DFT (r2SCAN) run on tetragonal V3Cr2 (space group I4/mmm) finished: average volume per atom = 12.6 Å³ per atom
DFT (r2SCAN) run on orthorhombic Sr3Al8 (space group Immm) finished: average volume per atom = 24.9 Å³ per atom
DFT (r2SCAN) run on orthorhombic WMo2NiB3 (space group Cmcm) finished: average volume per atom = 10.3 Å³ per atom
DFT (r2SCAN) run on rhombohedral Mg2HfZr2 (space group R-3m) finished: average volume per atom = 23.0 Å³ per atom
r2SCAN+U run on beta-Sr2CrO4 finished: average volume per atom = 14.7 Å³ per atom [measured: volume 14.80 Å³/atom (diffraction)]
DFT (r2SCAN) run on monoclinic LiTi4N5 (space group C2/m) finished: average volume per atom = 9.3 Å³ per atom
HSEsol run on rhombohedral Y3SbO6 (space group R3) finished: average volume per atom = 14.9 Å³ per atom
DFT (r2SCAN) run on cubic BaScO3 (space group Pm-3m) finished: average volume per atom = 14.6 Å³ per atom
DFT (r2SCAN) run on ε1-Cu3Ge (space group Pmmn) finished: average volume per atom = 12.4 Å³ per atom
DFT (r2SCAN) run on orthorhombic NbRuB3 (space group Cmcm) finished: average volume per atom = 9.4 Å³ per atom
DFT (r2SCAN) run on monoclinic PdAg8Ge7Si8P24 (space group Cm) finished: average volume per atom = 20.0 Å³ per atom
r2SCAN+rVV10 run on HfSiO4 (space group I41/amd) finished: average volume per atom = 10.7 Å³ per atom [measured: volume 10.73 Å³/atom (diffraction)]